DFT results

crystal; space group; case; method; remark; calculated energy band gap [eV]; experiment
Ga₃PAs₂; I4̄m2; (001)-plane biaxial strain: +2.4%, cell clamped out of plane; PBE0; -; 1.80; -
Mg₂CdZnO₄; R3̄m; uniaxially strained by +2% along [0001]; HSE; -; 3.28; -
Rh₂In₂Sn; P3̄m1; biaxially strained by -1.5% in the (0001) plane; HSE; -; 0.00; -
ordered Ca₀.₂₅Sr₀.₇₅S; P4/mmm; -; DD-RSH-CAM; -; 4.23; -
MnInNO; Pmc21; on the lattice of MgInNO; HSE; -; 0.00; -
sodium ozonide; Imm2; -; HSE; -; 0.00; -
CSi7; Amm2; -; TASK; -; 0.00; -
CsVCl₆; F4̄3m; -; HSE; -; 2.18; -
NaLiSn₂Cl₆; R3; -; HISS+SOC; -; 4.95; -
Sr₂SnO₂SeS; Cm; biaxially strained by +1% in the (100) plane; HSE; -; 3.02; -
BeO; P42/mnm; +2% uniaxial strain along [110], other dimensions held; HSE; -; 8.97; unstrained BeO (P63mc): band gap = 10.6 eV
Cu₃Ni; I4/mmm; at the lattice parameters of Cu₃Al; revTPSS; -; 0.00; unstrained Cu0.75Ni0.25 (alloy, Fm-3m): band gap = 0 eV (metallic, no gap)
TiAs; P-6m2; -; PBEsol+DMFT; -; 0.00; TiAs (P63/mmc): band gap = 0 eV (metallic, no gap)
TaMoC₂; R3m; -; r²SCAN; -; 0.00; -
NaMoTl₂F₆; Fm3̄m; biaxially strained by -1% in the (111) plane; DD-r²SCANH; -; 4.55; -
ScBC; P6₃/mmc; -; r²SCAN; -; 0.00; -
Al₃B₂As₅; R3m; -; HSE; -; 1.23; -
Ga2AlPAs2; I-4m2; at 0.5 GPa; SCAN+rVV10; -; 1.66; -
Mg₃VO₄; P2/c; -; evGW0@r²SCAN; -; 3.41; -
GaAl₂B₂Sb₅; Imm2; -; GGA-PBEsol; -; 0.00; -
SrCdAsI; R3̄m; (0001)-plane biaxial strain: +2%, cell clamped out of plane; CAM-B3LYP; doubtful: the k-mesh, or the interpolation on it, may be too coarse; 4.11; -
chalcopyrite copper indium telluride; -; -; HSE; -; 0.97; band gap = 0.95 eV (chalcopyrite, 298 K)
ilmenite-type ZnSnO3; R-3; +1.2% uniaxial strain along [0001]; GGA-PBEsol; -; 1.43; unstrained ZnSnO3 (R-3): band gap = 3.7 eV (powder, optical absorption)
Y₃Sc₂GaN₆; P3m1; at the lattice parameters of Y₃Sc₂InN₆; GGA-PBEsol; -; 0.33; -
TaVWSi6; Fmm2; -; PBEsol+DMFT; -; 0.00; -
Ta₃Nb₄; I4/mmm; biaxially strained by +1.5% in the (110) plane; HSEsol; -; 0.00; -
LiCdBi; F4̄3m; -; HSEsol; -; 0.00; -
MgZn₅Te₆; P3m1; -; r²SCANh; -; 2.38; -
W₇Cu; C2/m; at the lattice parameters of W₇Ag; HISS; -; 0.00; -
Mg₂Hg₃SeTe₄; R3m; at the lattice parameters of Mg₂Hg₃STe₄; GGA-PBEsol; -; 0.00; -
CdPb3S2Se2; Pmm2; -; HSE; -; 0.52; -
Ga₄C₃; R3̄m; -; HSE; -; 1.10; -